crystal  space group  case  measured  functional  result
GaInSeS₂  Cmc2₁, no. 36  -  -  r2SCAN+rVV10  density ρ 4.66 g/cm^3; decomposition energy (negative if stable) -7 meV atom⁻¹; cohesive energy 3.66 eV atom⁻¹
tetragonal PdS  -  -  formation enthalpy = -75 kJ/mol, or -0.39 eV/atom (298 K, thermochemical tables)  r2SCAN  formation energy from the elements -0.47 eV atom⁻¹
BiO2  C2/c  -  band gap = 2.0 eV (powder)  HSE06  calculated E_g 2.35 eV
SnAg₄Se₄(112) surface  Cmcm, no. 63  -  -  r2SCAN+rVV10  surface energy σ 0.41 J/m²
BeB₂C₂  Pmmn, no. 59  -  -  r2SCAN+rVV10  atomic volume 7.8 A^3/atom
Tm₂SrO₄  Pnma, no. 62  -  -  r2SCAN  formation energy from the elements -3.74 eV atom⁻¹
SrCa₂P₂O₈  R3̄m, no. 166  -  -  HSE06, of the electrons alone, at long wavelengths  refractive index anisotropy (Δn) 0.014; refractive index 1.706
Sr12Fe8O27  P-1  -  -  r2SCAN+U  MFP above which phonons contribute half of κ_L at 300 K from the Boltzmann transport equation with r²SCAN+U 29.8 nm; 4-phonon to total scattering rate ratio τ_4ph⁻¹/τ_tot⁻¹ for heat-carrying modes (phonon BTE, r2SCAN+U, 300 K) 5.1 %
Al2GeS  I-42d  -  -  r2SCAN+rVV10  bulk elastic modulus 71 GPa
In4SnS8  R3m  gap: own, wavelength: 589, thickness: 500  -  r2SCAN with independent particles and HSEsol's gap, at long wavelengths  index of refraction n(λ → ∞) at the independent-particle level 2.541; Δn(ω→0) in the IPA 0.022
β-Li₃PO₄  -  -  -  r2SCAN  bulk elastic modulus 77 GPa
WYN₃  C2/c, no. 15  -  -  HSE06+D3  net spin moment 0.00 μB per atom